Calculated properties

NaAgF6 (sodium silver fluoride) [R-3m], under an applied pressure of 1.5 GPa
functional: hybrid DFT (HSE06)
calculated direct band gap: 3.183 eV

In3AlAs2Sb2 [Pmm2]
functional: SCAN
remark: doubtful: it includes the strain energy of another functional's geometry
enthalpy of formation: -0.26 eV per atom

SrGa2S2Se2 [Cccm]
functional: DFT-PBEsol
average electron effective mass: 0.41 mₑ

Cd2Ag3 [Immm], -4.5% uniaxial strain along [001]
functional: hybrid DFT (HSE06)
lowest Γ-point phonon frequency excluding acoustic modes (imaginary reported as negative): 41.08 1/cm

La2MgZnN (lanthanum magnesium zinc nitride) [P4/mmm], under an applied pressure of 1.5 GPa
functional: DFT (r2SCAN)
density of electronic states g(E) within roughly 0.2 eV on either side of the Fermi level: 0.666 states/eV per atom

L21 MnCo2Al, (111)-plane biaxial strain: -1.2%
functional: CHGNet 0.3.0 (machine-learned potential)
E_strained − E_unstrained: 3.389 meV/atom
average in-plane stress (tensile positive): -3.895 GPa

ScPd2Sb (scandium palladium antimonide) [I4/mmm]
functional: DFT (LDA)
density of electronic states g(E) within roughly 0.2 eV on either side of the Fermi level: 0.213 states/eV per atom
mean carrier speed at the Fermi energy: 3.284 10⁵ m/s

NbO (niobium oxide) [P-6m2]
functional: MS2
density of electronic states g(E) within roughly 0.2 eV on either side of the Fermi level: 0.494 states/eV per atom
mean carrier speed at the Fermi energy: 6.321 10⁵ m/s

CaPtH4 (calcium platinum hydride) [Immm]
functional: DFT-PBEsol
average electron effective mass: 0.22 mₑ

3R-NbSe2 [R3m], under uniaxial strain of -0.5% in the [11-20] direction
functional: rVV10
volume per atom: 22.8 A^3/atom
measured: unstrained NbSe2 (R3m): volume 21.62 Å³/atom (diffraction)

In2Te (indium telluride) [R-3m]
functional: DFT-PBEsol
lowest Γ-point phonon frequency excluding acoustic modes (imaginary reported as negative): 46.80 1/cm

Sc-Co-Ru-Ir compound Sc2CoRu2Ir [C2/m]
functional: MACE-MPA-0 (machine-learned potential)
enthalpy of formation: -0.47 eV per atom

Li3Tl [Fm-3m]
functional: SOGGA
density of electronic states g(E) within roughly 0.2 eV on either side of the Fermi level: 0.379 states/eV per atom
mean carrier speed at the Fermi energy: 8.690 10⁵ m/s

reidite (ZrSiO4) [I41/a], (001) biaxial strain, ε_∥ = +2.4%, ε_⊥ = 0
functional: DFT-PBEsol
E_strained − E_unstrained: 20.88 meV/atom
average in-plane stress (tensile positive): 13.52 GPa

YAlO3 (yttrium aluminum oxide) [R-3c], (0001)-plane biaxial strain: +1.2%
functional: DFT-PBEsol
volume per atom: 10.2 A^3/atom
measured: unstrained YAlO3 (P63/mmc): volume 12.34 Å³/atom (diffraction)

Sr2Ag2MgO2Se2 [I4/mmm]
functional: MACE-MPA-0+D3(BJ) (machine-learned potential)
Hill shear modulus: 41.95 GPa
E_Hill: 104.9 GPa
C11: 140.8 GPa
C12: 61.36 GPa
C13: 39.18 GPa
C33: 91.04 GPa

SrGaTaO5 (strontium gallium tantalum oxide) [C2/c]
functional: DFT-PBEsol
lowest Γ-point phonon frequency excluding acoustic modes (imaginary reported as negative): 63.93 1/cm
average ε_∞: 4.212
directionally averaged long-wavelength refractive index: 2.052

LiMgZrAu [F-43m]
functional: GW (G0W0@PBEsol)
calculated direct band gap: 0.662 eV

RuB (ruthenium boride) [P-6m2]
functional: PET-OMat-S (machine-learned potential)
volume per atom: 10.1 A^3/atom

Hg4STeSe2 [Cm]
functional: DFT (LDA)
volume per atom: 29.1 A^3/atom

CaZnGe (calcium zinc germanide) [Cmcm]
functional: HISS
calculated E_gap: 0.00 eV

W-Ti-Pd compound WTiPd4 [P4/mmm]
functional: hybrid DFT (HSE06)
remark: doubtful: it includes the strain energy of another functional's geometry
enthalpy of formation: -0.31 eV per atom

LiFeSn2O6 (lithium iron tin oxide) [R3]
functional: DFT-PBEsol
remark: not the ground state
lowest Γ-point phonon frequency excluding acoustic modes (imaginary reported as negative): 139.8 1/cm

V2MoO8 (vanadium molybdenum oxide) [Cmm2], under uniaxial strain of -1% in the [001] direction
functional: AK13
calculated E_gap: 1.30 eV

InGaS2 [R3m], -3% biaxial strain in the (0001) plane, other dimensions held
functional: SevenNet-l3i5+D3(BJ) (machine-learned potential)
E_strained − E_unstrained: 17.88 meV/atom
average in-plane stress (tensile positive): -4.385 GPa

In-Au-Zn compound In3Au4Zn [P4/mmm]
functional: GAM
volume per atom: 20.6 A^3/atom

YSc2In3S6 [C2/m]
functional: SevenNet-0 (machine-learned potential)
remark: without LO-TO splitting
highest-frequency Γ mode without LO–TO splitting: 252 1/cm

Cs2AgTaSe4 (cesium silver tantalum selenide) [Fddd]
functional: hybrid DFT (HSE06)
enthalpy of formation: -1.11 eV per atom

V-Zn-Au compound V6ZnAu [Pm-3]
functional: optB88-vdW
density of electronic states g(E) within roughly 0.2 eV on either side of the Fermi level: 1.523 states/eV per atom
spin polarisation in the vicinity of the Fermi level: 18.76 %
highest spin magnetic moment among all atomic sites: 0.349 Bohr magnetons

Zr3HfTi2Ge2Si [Amm2]
functional: DFT-PBEsol
density of electronic states g(E) within roughly 0.4 eV on either side of the Fermi level: 0.710 states/eV per atom
Hill shear modulus: 83.69 GPa
E_Hill: 209.4 GPa
frequency of the highest optical mode at Γ in the computed cell: 429.8 1/cm
mixing enthalpy with respect to P-62m Zr3Ti3Ge2Si and P-62m Zr3Hf3Ge2Si: 6.978 meV/atom
ν_VRH: 0.251

ScGaF6 (scandium gallium fluoride) [R-3]
functional: PET-MAD-S 1.6 (machine-learned potential)
Hill shear modulus: 30.68 GPa
E_Hill: 63.36 GPa
C11: 56.68 GPa
C12: -21.91 GPa
C13: 23.40 GPa
C33: 92.17 GPa

θ-Al2O3 [C2/m], +1.6% uniaxial strain along [100]
functional: DFT-PBEsol
volume per atom: 9.5 A^3/atom
measured: unstrained Al2O3 (C2/m): volume 9.37 Å³/atom (diffraction)